Computed values

optB88-vdW gives Hf3AlCN in P-3m1 a N(E) within ~0.4 eV of E$_F$ of 0.344 states/eV per atom. hybrid DFT (HSE06) predicts that the V$_\text{Mo}^{0}$ defect (site 2 of 2) in WMo$_2$SnS$_8$ in P3m1, No. 156 (36-atom cell, from the pure elements) (remark: doubtful: it includes the strain energy of another functional's geometry) has an energy of formation of 6.0 eV. r²SCAN+rVV10 predicts that the V$_\text{F}^{0}$ defect (next to 1 Al) in artroeite (H$_2$PbAlO$_2$F$_3$) (36-atom cell, from the pure elements) (remark: doubtful: it includes the strain energy of another functional's geometry) has an energy of formation of 6.2 eV. DFT (r2SCAN) gives Ta$_3$Os in P4/mmm, No. 123 a lattice parameter a of 3.208 Å, a c of 6.586 Å, a theoretical density of 17.96 g cm⁻³, a mean nearest-neighbor separation of 2.790 Å and an average distance from Os to its 8 nearest neighbors of 2.777 Å. MACE-MPA-0 (machine-learned potential) predicts that the Ni$_\text{Ag}$ defect in LaAgCdP$_2$ in P3m1, No. 156 (1 in 9) has a substitution energy of -0.1 eV. DFT (LDA) predicts that the (11-20) NaYSSe surface in R3m, No. 160 (6.0 Å film) (remark: doubtful: it includes the strain energy of another functional's geometry) has a surface energy of 1.0 J/m^2. DFT (r2SCAN) gives KNaCdSnS$_4$ in I-4, No. 82 a lattice parameter a of 7.008 Å and a c of 8.722 Å. DFT (r2SCAN) gives thortveitite (scandium disilicate) a lattice parameter a of 6.523 Å, a b-axis lattice constant of 8.519 Å and a c of 4.695 Å. In experiments on it, a = 6.505, b = 8.501, c = 4.68 Å (295 K, powder X-ray diffraction, on the paper's own axes). DFT (PBEsol) gives the Zn$_\text{Hg}$ defect in Ag$_2$HgI$_4$ (silver mercury iodide) in I-42m, No. 121 (1 in 8) a substitution energy of -0.7 eV. PET-OMAD-S (machine-learned potential) predicts that Pt$_6$AgAu$_3$Cu$_4$ in P1, No. 1 has a bulk modulus K of 195 GPa. DFT (PBEsol) gives Nb$_2$CrMn in Fm-3m, No. 225 a cell volume per atom of 14 Å^3/atom. DFT (r2SCAN) gives Bi substituting for Ti in D019 Ti3In in P63/mmc (1 in 18) a substitution energy of 0.8 eV. DFT (LDA) predicts that Sc$_2$InAlN$_4$ in Pmm2, No. 25 has a computed largest energy gap near the Fermi level of 0.981 eV and a computed HOMO-LUMO gap of 0.981 eV. DFT (r2SCAN) gives the (10-11) Ti$_7$Ni$_6$ surface in R-3m, No. 166 (12.3 Å film) a surface energy of 2.5 J/m^2. hybrid DFT (HSE06) predicts that the Hg$_\text{Cu}$ defect in wurtz-stannite MgCu$_2$SiSe$_4$ (1 in 8) (remark: doubtful) has a computed largest energy gap near the Fermi level of 1.239 eV. HSEsol predicts that the (10-10) Fe$_6$SiGe$_2$ surface in P-62m, No. 189 (22.3 Å film) (remark: doubtful: it includes the strain energy of another functional's geometry) has a surface energy of 1.5 J/m^2.